Calculated properties

Compound	Space group	System	lab value	Theory	Remark	Result
Ag3 Cu3 Sn2	P4mm	-3% equibiaxial strain in (001)	-	PBE	-	electronic DOS in a window of about ±0.2 eV centered on the Fermi energy 0.285 states/eV per atom; total energy per atom referenced to zero strain 6.654 meV per atom; mean biaxial stress (tension positive) -2.011 GPa
Ga2 Mn2 Zn3	Pnma	-	-	PBE	-	ΔEf 0.0 eV per atom
ordered InGa₀.₅Al₀.₅O₃	P6̄m2	-1.5% equibiaxial strain in (0001)	-	PBE	-	out-of-plane strain normal to (0001) 1.323 %
Co1 Sn1	Pm3̄m	-	-	PBEsol	-	electronic DOS in a window of about ±0.2 eV centered on the Fermi energy 1.004 states/eV per atom; mean Fermi velocity ⟨vF⟩ 2.380 10⁵ m/s; spin polarisation near the Fermi level -61.46 %; Hill shear modulus 17.60 GPa; Hill-averaged Young's modulus 50.64 GPa; elastic constant C11 151.8 GPa
ZnGeSe2	R-3m	-	-	LDA	-	Debye temperature ΘD from the average sound velocity 292.7 K
ordered EuS₀.₅Se₀.₅	R3̄m	-	-	PBE	-	ΔEf -2.1 eV per atom
ZrVN2	Pmmn	-	-	PET-OMat-S (machine-learned potential)	without LO-TO splitting	maximum zone-center phonon frequency (no LO-TO splitting) 555 1/cm
Br3 Cs1 Cu2	Cmcm	-2.4% equibiaxial strain in (001)	-	PBE	-	total energy per atom referenced to zero strain 1.460 meV per atom; mean biaxial stress (tension positive) -0.293 GPa
KRbMn2F6	Fm-3m	+1.5% biaxial strain in the (001) plane	-	CHGNet 0.3.0+D3(BJ) (machine-learned potential)	-	atomic volume 16 Å3/atom
ordered K₀.₅Li₀.₅TaO₃	R3	+1.2% equibiaxial strain in (0001)	-	PBE	-	harmonic mean of the directional hole effective masses 1.645 m0; total energy per atom referenced to zero strain 3.311 meV per atom; mean biaxial stress (tension positive) 3.635 GPa
Li3As	P63/mmc	-	volume = 16.27 Å³/atom (diffraction)	PBE	-	atomic volume 16 Å3/atom
ordered Ta₀.₅Nb₀.₅SeSI₂	-	nanosheet	-	PBE	-	ionisation energy 5.0 eV
Cu3 Na1 O2	R3̄m	-	-	r²SCAN+D4	-	conduction-band effective mass 2.17 m0
Cd1 Cu2 Hf1 O4	C2/m	-	-	PBE	-	conduction-band effective mass 0.55 m0
Al8 Rb1 Y1	C2/m	+1.5% equibiaxial strain in (010), other strain components zero	-	LDA	-	calculated band-gap energy 0.0 eV
ordered Sn₀.₅Si₀.₂₅Ge₀.₂₅O₂	Cmmm	under an applied pressure of 8 GPa	-	HSE06@PBE	-	calculated smallest valence-to-conduction band gap at the same k-point 3.740 eV
rock salt tin monosulfide	Fm3̄m	-	volume = 24.39 Å³/atom (diffraction)	PBEsol	-	atomic volume 24 Å3/atom
NiV2	Fm-3m	-	-	PBEsol	without LO-TO splitting	maximum zone-center phonon frequency (no LO-TO splitting) 235 1/cm
Re1 S8 Ti3	P6̄m2	-	-	WC	-	net magnetization 0.0 Bohr magnetons per atom
Ir1 Ni1 Si2 Ti2	Pmn2₁	-1.5% equibiaxial strain in (100)	-	PBEsol	-	atomic volume 13 Å3/atom
BiNbO4	I-4m2	-	-	RPBE	doubtful	conduction-band effective mass 0.50 m0
AgCuPtSn	F-43m	-	-	MACE-MPA-0 (machine-learned potential)	-	elastic constant C11 102.7 GPa; elastic constant C12 119.9 GPa; elastic constant C44 32.27 GPa
Hf1 S2 Se2 Sn1	P3m1	+3% equibiaxial strain in (0001)	-	PBE+D3(BJ)	-	calculated smallest valence-to-conduction band gap at the same k-point 1.313 eV
As1 F1 Zn2	R3m	under an applied pressure of 15 GPa	-	PBEsol	-	D_calc 7.422 g/cm^3; average nearest-neighbor distance 2.215 Å; min. As–1NN distance 2.483 Å; d_max from As to its first coordination shell 2.577 Å; volume change -22.43 %
Ba2SrTi3O9	Amm2	-1.5% biaxial strain in the (001) plane	-	PBE	-	calculated smallest valence-to-conduction band gap at the same k-point 2.246 eV
Al2B2N3P	P3m1	-	-	PBEsol	-	ΔEf -0.9 eV per atom
ordered Hf₀.₅Zr₀.₅O₂	P2₁/c	strained +1.12% in shear between [001] and [010]	-	SevenNet-l3i5 (machine-learned potential)	-	total energy per atom referenced to zero strain 0.822 meV per atom; shear stress component 1.804 GPa
Nb	Fm-3m	-	-	PBEsol	doubtful: the cell is unstable against strain in DFT	elastic constant C11 -28.05 GPa; elastic constant C12 277.5 GPa; elastic constant C44 -65.31 GPa
Ge1 N2 O1 Si1	Cc	-	-	LDA	-	calculated smallest valence-to-conduction band gap at the same k-point 4.006 eV
Ge1 Pt6 Si2	P31m	-	-	r²SCAN+rVV10	-	calculated band-gap energy 0.0 eV
C1 Ge2 Sn3	P3m1	-	-	PBE	-	elastic constant C44 29.96 GPa
ordered Si₀.₅Ge₂.₅N₄	Pm	strained +2.25% in shear between [010] and [001]	-	PET-OMat-S (machine-learned potential)	-	total energy per atom referenced to zero strain 1.401 meV per atom; shear stress component 1.620 GPa